Calculated properties

Ga2SbB3As6 (space group P3m1)
functional: r2SCAN+rVV10
electronic DOS in a window of about ±0.4 eV centered on the Fermi energy: 0.377 states/eV per atom

CuI, sheet, +1.5% uniaxial strain in its plane, at right angles to a shortest lattice vector
functional: GGA-PBE
IP: 4.77 eV

Co$_{3}$Al (space group P$\bar{3}$m1)
functional: GGA-PBEsol
remark: not the ground state
electronic DOS in a window of about ±0.2 eV centered on the Fermi energy: 1.107 states/eV per atom
mean magnitude of the group velocity on the Fermi surface: 2.467 10⁵ m/s
degree of spin polarisation around E$_{F}$: -48.58 %
max. atomic spin moment m$_{s}$: 1.699 μB

L12 Ni3Pt (space group Pm-3m)
functional: GGA-PBEsol
cell volume per atom: 11.7 A^3/atom

Ga3Se2S, sheet, -1.5% biaxial strain in its plane
functional: GLLB-SC
calculated band gap: 3.65 eV

ordered Al$_{2}$S$_{1.5}$Se$_{1.5}$ (space group P2/m), -0.75% uniaxial strain along [100]
functional: PBE+D3(BJ)
maximum distance from Se to its first-shell neighbors: 2.710 angstrom
strain averaged over the two transverse directions: 0.172 %

HfVN$_{2}$ (space group P$\bar{6}$m2)
functional: GGA-PBEsol
remark: doubtful
mean magnitude of the group velocity on the Fermi surface: 3.330 10⁵ m/s

HfSeS (space group P$\bar{3}$m1), +3% biaxial strain in the (0001) plane
functional: PBE+D3(BJ)
strain component in the direction normal to (0001): -1.252 %

ordered W$_{0.5}$Mo$_{0.5}$O$_{3}$ (space group Cmcm), Cmcm order with 67% unlike pairs
functional: HSE06@PBE
calculated band gap: 1.80 eV

Mg2CoNb2O8 (space group C2/c)
functional: PBE+U
ΔH$_{f}$: -2.81 eV atom⁻¹

NaCl-type ZnTe
functional: WC
cell volume per atom: 22.5 A^3/atom
lab value: ZnTe (F-43m): volume = 28.22 Å³/atom (diffraction)

MoCr$_{6}$Co (space group P$\bar{6}$m2)
functional: GGA-PBEsol
ΔH$_{f}$: 0.39 eV atom⁻¹

2H-GaS, -2.25% biaxial strain in the (0001) plane
functional: PBE+D3
frequency of the lowest Γ-point optical mode (negative values denote imaginary frequencies): 21.55 cm^-1

pyrite-type RuS$_{2}$
functional: B3LYP
calculated band gap: 2.19 eV
lab value: band gap = 1.25 eV (pyrite, n-type)

NiCo$_{3}$ (space group Pm$\bar{3}$m)
functional: MEAM (force field)
isotropic shear modulus μ (Hill approximation): 98.43 GPa
isotropic Young's modulus in the Voigt–Reuss–Hill (VRH) scheme: 255.5 GPa
elastic constant C$_{11}$: 308.1 GPa
elastic constant C$_{12}$: 162.2 GPa
elastic constant C$_{44}$: 120.3 GPa
Poisson's ratio from the Hill-averaged bulk and shear moduli: 0.298

rhombohedral CsGeI$_{3}$
functional: r²SCAN
frequency of the lowest Γ-point optical mode (negative values denote imaginary frequencies): 18.63 cm^-1